{"compound": "AlB2-type NbB2", "space_group": "P6/mmm", "system": "+1.6% biaxial strain in the (10-10) plane, other dimensions held", "method": "PET-OMAD-S (machine-learned potential)", "lowest optical phonon frequency at Γ (imaginary shown as negative) [cm^-1]": 373.2}
{"compound": "BrCl₂Cs", "space_group": "R3̄m", "method": "LDA (VWN)", "conduction-band effective mass [m_e]": 0.84}
{"compound": "Cu₂Ni", "space_group": "P6̄2m", "method": "hybrid DFT (HSE06)", "density of states within about 0.2 eV of the Fermi energy [states/eV per atom]": 0.314}
{"compound": "ilmenite O₃SnZn", "method": "DFT (r2SCAN)", "lowest optical phonon frequency at Γ (imaginary shown as negative) [cm^-1]": 118.3}
{"compound": "F₆K₂LuNa", "space_group": "I4/m", "method": "SevenNet-l3i5 (machine-learned potential)", "remark": "without LO-TO splitting", "highest-frequency Γ mode without LO–TO splitting [cm^-1]": 483}
{"compound": "AuCu₂Rh", "space_group": "P4/mmm", "method": "hybrid DFT (HSE06)", "remark": "doubtful: it relaxed to a cell whose proportions differ from the given one's by over 8%; without LO-TO splitting", "highest-frequency Γ mode without LO–TO splitting [cm^-1]": 228}
{"compound": "Au₂InSScSe₃", "space_group": "P1", "method": "DFT (r2SCAN)", "conduction-band effective mass [m_e]": 0.53}
{"compound": "NiRhSc₂", "space_group": "P4/mmm", "method": "DFT (PBEsol)", "density of states within about 0.2 eV of the Fermi energy [states/eV per atom]": 0.502, "average vF [10⁵ m/s]": 4.962}
{"compound": "ZrSi2C3", "space_group": "Imm2", "method": "DFT (PBEsol)", "calculated band gap [eV]": 0.29}
{"compound": "BeS₄Zn₃", "space_group": "P4̄3m", "system": "+1.6% uniaxial strain along [001]", "method": "DFT (PBEsol)", "remark": "without LO-TO splitting", "highest-frequency Γ mode without LO–TO splitting [cm^-1]": 504}
{"compound": "V2Al", "space_group": "Cmcm", "system": "+1% biaxial strain in the (010) plane", "method": "DFT (r2SCAN)", "unit cell dimension a [Å]": 4.293, "unit-cell parameter b [Å]": 9.262, "unit-cell parameter c [Å]": 4.203, "theoretical density [g/cm³]": 5.122, "mean NN distance [Å]": 2.561, "shortest V nearest-neighbour distance [Å]": 2.543}
{"compound": "O₈Ta₂Zn₃", "space_group": "Cmce", "expt.": "O8Ta2Zn3 (C2/c): band gap = 4.5 eV (powder, UV-Vis diffuse reflectance)", "method": "DD-RSH-CAM+SOC", "calculated band gap [eV]": 6.84}
{"compound": "AgAuNi₄Pd₂Sn₄", "space_group": "Immm", "method": "hybrid DFT (HSE06)", "density of states within about 0.4 eV of the Fermi energy [states/eV per atom]": 0.333, "frequency of the highest optical mode at Γ in the computed cell [cm^-1]": 248.2, "alloy formation enthalpy from the Cmmm parent compounds PdNi₂AgSn₂ and PdNi₂AuSn₂ [meV/atom]": 1.355}
{"compound": "Ca₂CuO₃", "space_group": "Immm", "system": "+0.5% uniaxial strain along [001]", "expt.": "unstrained Ca2CuO3 (Immm): volume = 12.56 Å³/atom (diffraction)", "method": "DFT (PBEsol)", "volume per atom [A^3/atom]": 12.2}
{"compound": "B2NP", "space_group": "P-4m2", "system": "-2% biaxial strain in the (001) plane", "method": "GFN1-xTB (tight binding)", "calculated band gap [eV]": 2.45}
{"compound": "Bi₂GeSeTe₃", "space_group": "R3m", "method": "SCAN", "remark": "doubtful: it includes the strain energy of another functional's geometry", "enthalpy of formation [eV atom⁻¹]": -0.13}
{"compound": "CoGe₂Zr", "space_group": "P4/nmm", "method": "DFT (PBEsol)", "lowest optical phonon frequency at Γ (imaginary shown as negative) [cm^-1]": 100.0, "ab-plane electron-phonon resistivity at 300 K [uOhm cm]": 18.96, "c-axis electron-phonon resistivity at 300 K [uOhm cm]": 28.13, "e-ph coupling constant": 0.344, "electron MFP at 300 K [nm]": 6.569}
{"compound": "MoSe₄Sr", "space_group": "I4₁/a", "method": "hybrid DFT (HSE06)", "calculated band gap [eV]": 0.94}
{"compound": "Y2CuAg", "space_group": "Amm2", "method": "DFT (PBEsol)", "calculated band gap [eV]": 0.00}
{"compound": "Cu₇Te", "space_group": "Fm3̄m", "method": "PET-MAD-S 1.6 (machine-learned potential)", "B0 [GPa]": 117}
{"compound": "bismuthinite (Bi₂S₃)", "space_group": "Pnma", "system": "-1.6% uniaxial strain along [001]", "expt.": "unstrained Bi2S3 (orthorhombic, Pnma): band gap = 1.3 eV", "method": "HSE06+D3(BJ)", "calculated band gap [eV]": 1.81}
{"compound": "Al₂As₃In₂Sb", "space_group": "R3m", "system": "+1% uniaxial strain along [1-100]", "method": "rev-vdW-DF2", "volume per atom [A^3/atom]": 28.2}
{"compound": "Br₃CsF₆Rb₂", "space_group": "C2/m", "method": "r2SCANh", "calculated band gap [eV]": 4.47}
{"compound": "As₂In₃", "space_group": "R3̄m", "method": "DFT (r2SCAN)", "enthalpy of formation [eV atom⁻¹]": -0.18}